First-principles data

Formula & Space group & System & experiment & Theory & Remark & Result \\
\hline
Hf₂SnNbO₈ & Amm2 & - & - & revTPSS & doubtful & density of states within about 0.4 eV of the Fermi level 0.224 states/eV per atom \\
AlP₂N₃ & Fmm2 & - & - & optB88-vdW & - & volume 11.6 Å³ per atom \\
WMo₂ & P3̄m1 & +2.4% strain along [0001], no Poisson relaxation & - & PBEsol & - & density of states within about 0.2 eV of the Fermi level 0.557 states/eV per atom; mean Fermi velocity 7.555 10⁵ m/s; energy relative to the unstrained cell 11.73 meV/atom; uniaxial stress, positive in tension 9.971 GPa \\
ordered Hf₀.₅Zr₀.₅O₂ & Pc & under biaxial strain of -1.5% in the (001) plane & - & PET-MAD-S 1.6 (machine-learned potential) & - & volume 11.0 Å³ per atom \\
ordered Sn₀.₇₅Ge₀.₂₅ & C2/m & [100] axis strained uniaxially by -0.75% & - & SevenNet-0 (machine-learned potential) & doubtful: it relaxed to a cell whose proportions differ from the given one's by over 8% & energy relative to the unstrained cell 0.489 meV/atom; uniaxial stress, positive in tension -0.786 GPa \\
Li5TaO5 & C2/m & - & - & LAK & - & volume 9.9 Å³ per atom \\
Fe₇NiB₄ & Amm2 & under 5 GPa & - & PBE & - & magnetic moment 1.07 μB per atom \\
KCd₄P₃ & R3̄m & under biaxial strain of +3% in the (0001) plane & - & PBEsol & - & strain normal to the (0001) plane -2.534 % \\
CdGa₂O₄ & I4̄ & - & - & MACE-MPA-0 (machine-learned potential) & - & lowest optical phonon at the zone centre (negative if imaginary) 95.01 cm⁻¹ \\
InAuPdSb & F4̄3m & - & - & PBE & - & density of states within about 0.2 eV of the Fermi level 0.790 states/eV per atom; mean Fermi velocity 5.087 10⁵ m/s \\
HfSiC2 & R3m & - & - & RPBE & doubtful & electron effective mass 0.60 electron masses \\
SnSb2Te4 & - & sheet & - & PET-OMat-S (machine-learned potential) & - & mean in-plane Young's modulus of the sheet 56.27 N/m \\
Al₄PN₃ & Cm & - & - & optB88-vdW & - & lowest optical phonon at the zone centre (negative if imaginary) 149.3 cm⁻¹ \\
LaNiO₃ & R3̄c & - & volume = 11.25 Å³/atom (diffraction) & AM05 & - & volume 11.0 Å³ per atom \\
ordered W₀.₅Mo₀.₅Si₂ & C2/m & - & - & MACE-MPA-0 (machine-learned potential) & - & volume 13.5 Å³ per atom \\
Sn2ZrTiO6 & Pmm2 & +2% uniaxial strain along [001] & - & PBE & - & energy relative to the unstrained cell 0.441 meV/atom; uniaxial stress, positive in tension 0.456 GPa \\
CaPbW₂O₈ & I4̄ & under 15 GPa & - & r²SCAN & - & volume 12.2 Å³ per atom \\
Al₄C₂Ge & R3m & under 1.5 GPa & - & PBE & - & lattice constant a 3.216 Å; lattice constant c 33.70 Å; density 3.377 g/cm³; mean distance to the nearest neighbour 2.128 Å; shortest distance from C to its first shell of neighbours 1.884 Å; longest distance from C to its first shell of neighbours 2.129 Å \\
TiNbCu₂ & P4mm & using the TiMoCu₂ cell parameters & - & optB88-vdW & - & density of states within about 0.2 eV of the Fermi level 0.671 states/eV per atom; mean Fermi velocity 3.068 10⁵ m/s \\
In₂AuSn & P3m1 & - & - & PBE & - & density 8.724 g/cm³; mean distance to the nearest neighbour 2.983 Å; mean distance from the Au site to its 6 nearest neighbours 2.876 Å \\
L12 TaCo3 & Pm-3m & at 1.5 GPa & TaCo3 (Pm-3m) at ambient pressure: volume = 12.36 Å³/atom (diffraction) & EAM (force field) & - & volume 12.3 Å³ per atom \\
InAl₅P₆ & Cm & -3% strain along [010], no Poisson relaxation & - & PBE & - & mean distance to the nearest neighbour 2.369 Å; shortest distance from In to its first shell of neighbours 2.497 Å; longest distance from In to its first shell of neighbours 2.535 Å \\
NbWTe₄ & P6̄m2 & [11̄00] axis strained uniaxially by +2.4% & - & rev-vdW-DF2 & - & mean transverse strain -0.598 % \\
SnO₂ & P3₁21 & - & SnO2 (rutile, P42/mnm): band gap = 3.7 eV (0 K) & vdW-DF2 & - & calculated band gap 1.80 eV \\
TlPbI3 & Pm-3m & - & - & PET-MAD-S 1.6 (machine-learned potential) & without LO-TO splitting & highest zone-center phonon 93 cm⁻¹ \\
HgInGaSe₄ & Aem2 & - & - & PBEsol & - & longest distance from Se to its first shell of neighbours 2.687 Å \\
CdI₂ & - & two-dimensional (2D) nanosheet & - & HSE06 & - & calculated smallest direct gap 3.752 eV \\
SnGeSeTe & Pm & +1.6% strain along [010], no Poisson relaxation & - & HSE06@PBE & - & calculated smallest direct gap 0.939 eV \\
Li₂Ti₇Cr₂O₁₉ & C2/m & - & - & PBE+U & - & largest spin moment on one atom 2.220 μB \\
Li₄Ag₂CoO₄ & P4₂/nmc & - & - & PBE+U & - & volume 12.3 Å³ per atom \\
CdZn₂S₃ & P3m1 & - & - & HSE06@PBE & - & calculated smallest direct gap 2.449 eV \\
Ag6SnGe & Pmm2 & - & - & PBE & - & formation energy 0.03 eV per atom \\